First-principles data

[HSE06, on the structure from r²SCAN+U] VCa2O3 in P-3m1: high-frequency dielectric constant = 4.03
[anisotropic Eliashberg theory in r²SCAN] Al6RhLa in P4/mmm: r2SCAN superconducting critical temperature from the anisotropic Eliashberg equations with any spin–orbit coupling (SOC) correction applied = 0.0 K
[r²SCAN+rVV10] DySb3S6 in P21/m: density = 4.92 g/cm3, formation energy ΔEcp relative to the most competing phases = 4 meV per atom
[r²SCAN+rVV10] CaIr2P2 in P3221: mean atomic volume = 17.7 Å^3/atom; vs experimental value: volume 17.74 Å³/atom (diffraction)
[r²SCAN+U] Ca2CuP2O8 in C2/m: ΔHf = -2.75 eV atom⁻¹
[DFT (r2SCAN)] Hf5ScSi4 in Amm2: frequency of the highest optical mode at q = 0 neglecting LO–TO splitting = 405 cm-1, wavenumber of the softest optical phonon = 97 cm-1, Sc vibrational wavenumber (in phase with its own images) = 233 cm-1
[HSEsol] AlMg2AgTe4 in I-42m: static dielectric constant = 8.0
[DFT (r2SCAN)] SnTi2ZrN in Cmcm: bulk resistivity at room temperature = 45.3 μΩ-cm
[DFT (r2SCAN)] Ga16Au10Na5 in P63/m, (11-20) face: WF = 3.72 eV
[HSE06 with spin-orbit coupling, on the junction's k-mesh] BiGaO3 in Pcca: calculated energy gap Eg of the crystal forming the junction (spin-orbit interaction included) = 2.90 eV
[the Bethe-Salpeter equation for an X-ray absorption spectrum (on r²SCAN's bands)] ordered W0.75Mo0.25S2 in P-6m2: Bethe–Salpeter S 1s photoabsorption cross section at the lowest-energy peak = 0.41 Mb
[the bands' velocities (r²SCAN, with PBEsol's spin-orbit correction)] Pt3CaB in P4mm: r2SCAN plasma frequency = 4.41 eV
[hybrid DFT (HSE06)] ZrSi2O6 in C2/c: magnetic moment per atom = 0.00 μB per atom
[r²SCAN+D4] Cd4O5H2 in P-3m1: static dielectric constant = 12.8
[DFT (PBEsol)] Pt6NbZr in P4/mmm: density = 17.91 g/cm3, formation energy ΔEcp relative to the most competing phases = 94 meV per atom, electronic DOS g(EF) = 0.72 per eV per atom
[DFT (r2SCAN)] trigonal BaSi2: mean atomic volume = 25.7 Å^3/atom; vs experimental value: volume 25.20 Å³/atom (diffraction)
[r²SCAN+rVV10] Cd2Sb2AsCl in C2/c, (201) face: surface energy γ = 0.52 J/m²
[r²SCAN+rVV10] SnGd2I2 in P-3m1, (0001) face: surface energy γ = 0.10 J/m²
[optB86b-vdW] PtGe2 in Pnnm: density = 10.54 g/cm3, formation energy ΔEcp relative to the most competing phases = -1 meV per atom, electronic DOS g(EF) = 0.36 per eV per atom
[AMSET without the carriers' screening of phonons (r²SCAN's bands fitted to HSE06's, with spin-orbit coupling)] ordered Mg0.5Zn0.5S in P-4m2: AMSET-calculated hole mobility μh at 900 K = 3 cm²/(V s), maximum p-type power factor at 900 K from AMSET = 15.1 μW/(cm K²), AMSET-predicted Seebeck coefficient α at nh = 10¹⁹ cm⁻³ and T = 900 K = 584 μV K⁻¹, peak p-type ZT at 900 K with an assumed lattice thermal conductivity = 0.85, μh (AMSET, 900 K, second-best axis) = 3 cm²/(V s), Fröhlich scattering rate for holes in the pristine material at 900 K = 448.6 per ps
[DFT (r2SCAN)] VMnGa5 in Cmmm, (100) surface: surface energy γ = 1.17 J/m²
[r²SCAN+rVV10] BaTl2O2 in R-3m: shear modulus = 15 GPa, modulus of elasticity = 40 GPa
[Ziman's formula (on r²SCAN's electron-phonon coupling, with PBEsol's spin-orbit correction)] Sc2WC2 in C2/c: (1/ρ)(dρ/dT) of the phonon-limited resistivity at 300 K in r2SCAN with any SOC correction = 0.466 % per K
[hybrid DFT (HSE06)] ThGeO4 in I41/amd: HSE06 maximum zone-center phonon frequency without the non-analytical term correction = 838 cm-1, Raman scattering efficiency of the strongest peak above 50 cm⁻¹ (HSE06) = 98.4 10⁻⁹ per cm and steradian, sum of HSE06 scattering efficiencies of all Raman peaks above 50 cm⁻¹ excluding longitudinal optical phonons = 362.7 10⁻⁹ per cm and steradian, integrated intensity of the strongest Raman mode normalized to the total spectral area, calculated with HSE06 = 27 %